Computed values

* monoclinic O6TiVZr in P21/c, No. 14: r2SCAN+U atomic volume 10.4 A^3/atom
* orthorhombic B2C2Ca in Cmce, No. 64: r2SCAN+rVV10 G-modulus 89 GPa, modulus of elasticity 219 GPa
* rhombohedral InSbTe in R-3m, No. 166, start: HSE06: G0W0@HSE06 with spin-orbit coupling G₀W₀ margin of the topological class 0.27 eV, signed inversion gap at the G0W0 level (negative when bands are inverted) 0.27 eV
* tetragonal C2Mn6Ta5Ti in I41md, No. 109: r²SCAN theoretical density 11.18 g/cm^3, decomposition energy (negative if stable) 33 meV atom⁻¹, crystal binding energy relative to isolated atoms 5.98 eV atom⁻¹, density of states at the Fermi energy 0.41 per eV per atom
* Ba2LaAg2 in Pmma: r²SCAN theoretical density 5.69 g/cm^3, decomposition energy (negative if stable) 17 meV atom⁻¹, crystal binding energy relative to isolated atoms 2.95 eV atom⁻¹, density of states at the Fermi energy 0.85 per eV per atom
* monoclinic Be2Te3Zn in C2, No. 5: r2SCAN+rVV10 magnetic moment per atom 0.00 μB/atom
* Mn2As in P4/nmm: r²SCAN atomic volume 15.7 A^3/atom; vs observed: volume 14.86 Å³/atom (diffraction)
* tetragonal In2N in I-42d, No. 122: r²SCAN theoretical density 7.08 g/cm^3, decomposition energy (negative if stable) 266 meV atom⁻¹, crystal binding energy relative to isolated atoms 3.00 eV atom⁻¹, density of states at the Fermi energy 0.29 per eV per atom
* NaTaO3 in Fd-3m: r2SCANh formation energy per atom -2.80 eV atom⁻¹; vs observed: NaTaO3 (orthorhombic perovskite, Pnma): formation enthalpy -1378 kJ/mol (powder, 298 K, oxide melt solution calorimetry with thermochemical cycle)
* orthorhombic Ga2Mo3N6 in Cmcm, No. 63: r²SCAN magnetic moment per atom 0.00 μB/atom
* rhombohedral AcAgO2 in R-3m, No. 166: r²SCAN theoretical density 7.18 g/cm^3, decomposition energy (negative if stable) 47 meV atom⁻¹, crystal binding energy relative to isolated atoms 5.34 eV atom⁻¹
* tetragonal FeInO6Re in P-421m, No. 113: r²SCAN G-modulus 79 GPa, modulus of elasticity 209 GPa
* triclinic BaCo2GeO6 in P-1, No. 2: r2SCAN+U theoretical density 5.40 g/cm^3, decomposition energy (negative if stable) 31 meV atom⁻¹
* hexagonal nickel(II) selenide in P63/mmc, No. 194: r2SCAN linear response θCW (linear response) -571 K, spin-wave speed c from linear-response exchange parameters 112.7 km s⁻¹, linear-response MFA antiferromagnetic transition temperature T_N 729 K
* Ta12CrAl5C6 in P-62m, double counting: fixed, bands: r2scan, kelvin: 600: r2SCAN+DMFT at 600 K with a fixed double counting, paramagnetic PM-state E_gap (DMFT) 0.0 eV, DMFT mass enhancement 1.41, electronic specific heat coefficient γ per formula unit from dynamical mean-field theory 38.6 mJ/(mol K²), long-time local moment from DMFT 1.33 Bohr magnetons, instantaneous on-site magnetic moment m_inst (DMFT) 2.46 Bohr magnetons
* orthorhombic GaNO4Sn in Pmn21, No. 31: r2SCAN+rVV10 formation energy per atom -1.58 eV atom⁻¹
* Sr3VO5 in P4/nmm: r2SCAN+U (remark: the magnetic order is undecided) magnetic moment per atom 0.00 μB/atom
* triclinic Cu3O5Sn in P1, No. 1: r2SCAN+rVV10 magnetic moment per atom 0.00 μB/atom
* Sr3Au2O4 in C2/m: r²SCAN theoretical density 7.41 g/cm^3, decomposition energy (negative if stable) 72 meV atom⁻¹, crystal binding energy relative to isolated atoms 4.65 eV atom⁻¹
* FeNiAs in P4/nmm: r²SCAN magnetic moment per atom 0.89 μB/atom
* Zn7Al2Sn2GeTe8 in P-4m2, (100) surface: r2SCAN+rVV10 (remark: perhaps lowered by a distortion) surface energy per unit area 0.57 J/m²
* orthorhombic Hf2O5Ti in Cmcm, No. 63, without spin polarization: r2SCAN+U atomic volume 13.5 A^3/atom
* orthorhombic Li2Si2O5·10H2O in Aea2, No. 41: r2SCAN+rVV10 bulk modulus K 41 GPa
* trigonal FeGa2In2NO7Zn in P3m1, No. 156: r2SCAN+U G-modulus 72 GPa, modulus of elasticity 190 GPa
* Zn3NiO4 in Cm: r2SCAN+U largest local moment 1.64 Bohr magnetons, magnetic polarization J 0.00 T, min(E_non-FM) − EFM -20 meV per magnetic atom
* monoclinic FeF4 (iron tetrafluoride) in P21/c, No. 14: a test of r2SCAN+U's magnetic order (no splitting calculated) HSE06-calculated average altermagnetic (AM) splitting of opposite-spin bands 0.000 eV
* orthorhombic Al2MgO6Ti in Pna21, No. 33: r2SCAN+rVV10 theoretical density 3.76 g/cm^3, decomposition energy (negative if stable) 14 meV atom⁻¹, crystal binding energy relative to isolated atoms 6.45 eV atom⁻¹
* monoclinic MgTa in P21/m, No. 11: r²SCAN theoretical density 8.30 g/cm^3, decomposition energy (negative if stable) 91 meV atom⁻¹, crystal binding energy relative to isolated atoms 4.75 eV atom⁻¹, density of states at the Fermi energy 0.75 per eV per atom
* Co2Be9Si in P-4m2: r²SCAN theoretical density 3.90 g/cm^3, decomposition energy (negative if stable) -59 meV atom⁻¹, crystal binding energy relative to isolated atoms 4.25 eV atom⁻¹
* triclinic CuOSi in P1, No. 1: r²SCAN formation energy per atom -1.46 eV atom⁻¹
* tetragonal Cu2HfO4 in I41/a, No. 88: r2SCAN+rVV10 atomic volume 10.0 A^3/atom
* orthorhombic NbPd3Te3 in Pmmn, No. 59: r2SCAN+rVV10 atomic volume 23.3 A^3/atom